Calculated properties

| compound | symmetry | system | method | remark | result | measured |
|---|---|---|---|---|---|---|
| Co2Cu2Ni3 | Cm | - | hybrid DFT (HSE06) | doubtful: the cell isn't fully relaxed | computed band gap 0.00 eV | - |
| CaBiO3 | R-3 | - | r2SCAN+D3(BJ) | - | mean atomic volume 15.0 Å³/atom | - |
| Ag<sub>4</sub>BaSb<sub>2</sub> | #166 | - | v2-sregTM | - | DOS within ~0.2 eV of E<sub>F</sub> 0.160 states/eV per atom | - |
| GdKSSe | #160 | - | hybrid DFT (HSE06) | - | computed band gap 2.61 eV | - |
| V<sub>2</sub>HfBaO<sub>8</sub> | #164 | - | vdW-DF-C09 | - | mean atomic volume 16.4 Å³/atom | - |
| ordered Sc<sub>2</sub>P<sub>0.5</sub>As<sub>0.5</sub>Bi | #74 | C2/m ordered phase, 46% dissimilar pairs | DFT (PBEsol) | - | E − E(P2/m order, 46% unlike pairs) 6.574 meV atom⁻¹ | - |
| Zn<sub>4</sub>FeSc<sub>2</sub>Ge<sub>2</sub> | #139 | - | vdW-DF2 | - | net magnetic moment μ 0.22 μ_B/atom | - |
| MoB3 | R-3m | - | DFT (r2SCAN) | - | density 6.293 g/cm3; ⟨d<sub>NN</sub>⟩ 1.851 angstrom; a 3.011 angstrom; lattice parameter c 25.90 angstrom; average nearest-neighbor distance at the 10-coordinate Mo site 2.326 angstrom | - |
| KGa6 | Pm-3m | - | N12 | - | K<sub>0</sub> 32 GPa | - |
| Cr2Os | Fd-3m | - | HSE12s | - | DOS within ~0.2 eV of E<sub>F</sub> 0.613 states/eV per atom | - |
| TaTiScO<sub>6</sub> | #163 | - | HLE17 | - | harmonic average of the effective mass of holes over crystal directions 1.389 m0 | - |
| Ge<sub>2</sub>Sb<sub>2</sub>Se<sub>5</sub> | #8 | - | HSEsol | - | computed band gap 0.18 eV | - |
| FeTi2Te4 | C2/m | - | PBEsol+DMFT | - | largest persistent d-electron local moment in the paramagnet 0.667 Bohr magnetons; maximum instantaneous local moment of a d shell 1.762 Bohr magnetons; QP mass enhancement 1.500 | - |
| Au7Ni2 | P-31m | -1.5% uniaxial strain along [1-100], other dimensions held | SevenNet-l3i5 (machine-learned potential) | - | strain energy 2.124 meV atom⁻¹; tension-positive uniaxial stress -2.774 GPa | - |
| NiCo<sub>2</sub>RuGe<sub>2</sub> | #156 | - | DFT (LDA) | - | computed band gap 0.00 eV | - |
| ordered MgMnS<sub>1.5</sub>Se<sub>0.5</sub> | #8 | +3% strain along [001], no Poisson relaxation | M06-2X | - | computed band gap 5.15 eV | - |
| Al<sub>3</sub>PtW<sub>2</sub> | #166 | - | hybrid DFT (HSE06) | - | heat of formation -0.35 eV per atom | - |
| TiPt2S2Se4 | P3m1 | - | r2SCAN+D3(BJ) | - | a 3.619 angstrom; lattice parameter c 16.42 angstrom; density 7.294 g/cm3; ⟨d<sub>NN</sub>⟩ 2.473 angstrom; min. Se–1NN distance 2.484 angstrom; longest Se bond length in the first coordination shell 2.590 angstrom | - |
| In4AlP4As | R3m | - | WC | - | effective mass of electrons 0.06 m0 | - |
| Pb4SnS5 | R-3m | - | hybrid DFT (HSE06) | - | computed band gap 0.60 eV | Pb0.8Sn0.2S (alloy, Pnma): band gap 1.22 eV (295 K, diffuse reflectance) |
| Au<sub>3</sub>Co<sub>3</sub>Fe | #8 | - | HISS | - | net magnetic moment μ 1.34 μ_B/atom | - |
| Al<sub>3</sub>Zn<sub>5</sub>La<sub>2</sub> | #115 | at 4.5 gigapascals | hybrid DFT (HSE06) | doubtful | DOS within ~0.2 eV of E<sub>F</sub> 0.313 states/eV per atom | - |
| corundum-type divanadium trioxide | - | - | DFT (r2SCAN) | - | heat of formation -2.68 eV per atom | formation enthalpy -1210 kJ/mol (298 K) |
| PdPtCoCu | #47 | - | EAM (force field) | - | K<sub>0</sub> 199 GPa | - |